DFT results

Crystal  Symmetry  System  Theory  Remark  Result  experiment
Ge3 N8 Si3  R3  carbon substituting for nitrogen (C_N) (next to 3 Ge), 1 in 16  DFT-PBEsol  -  calculated largest eigenvalue gap in the neighborhood of the Fermi level 1.880 eV; calculated energy separation between the highest filled and lowest empty states 0.811 eV  -
Se1 Ti1(100) surface  Pnma  9.6 Å film  DFT (LDA)  doubtful: the cells may differ in a second way, such as a distortion that only some of them made, so their differences needn't come from the stated change  vacuum work function 4.91 eV  -
W  Im-3m  (111) surface, 12.9 Å film  RPBE  doubtful: it includes the strain energy of another functional's geometry  specific surface energy 3.55 J m⁻²  W (Im-3m): mean surface energy = 2.9 J/m² (crystal-vapour)
TlBiCl4  Cmmm  -  DFT-PBEsol  -  V/N 34.1 Å^3/atom  -
GeSi2N4  Pm  B substituting for Ge (site 1 of 2), 1 in 4  DFT-PBEsol  doubtful: the moment doesn't fit the electron count, so bands are partly filled on this k-mesh  net magnetic moment of the simulation cell (spin only) 0.630 Bohr magnetons; max. atomic spin moment m_s 0.189 Bohr magnetons  -
hexagonal GaN  -  -  PET-MAD-S 1.6+D3(BJ) (machine-learned potential)  -  V/N 11.3 Å^3/atom  volume = 11.52 Å³/atom (diffraction)
Hf1 Se2 Te2 Zr1  Pm  nanosheet, 1 layer  PBE+D3(BJ)  -  cleaving energy 0.47 J m⁻²  -
Al1 N3 Sc2  C2/m  -  DFT (LDA)  -  ΔE_f -2.22 eV atom⁻¹  -
CdO  -  (110) film, about 8 Å thick, with Hg for the outermost Cd  DFT-PBE  doubtful  electronic DOS in a window of about ±0.2 eV centered on the Fermi energy 0.338 states/eV per atom  -
O4 Ru1 W1(100) surface  Cmmm  6.8 Å film  PET-OMAD-S (machine-learned potential)  -  specific surface energy 1.26 J m⁻²  -
N2 Sc1 Y1(110) surface  P4/mmm  4.7 Å film  DFT-PBE  -  CBM depth below vacuum 2.43 eV  -
1T-SnSe₂  -  nanosheet, 1 layer  PBE+D3  -  ionization potential (IP) 6.12 eV  -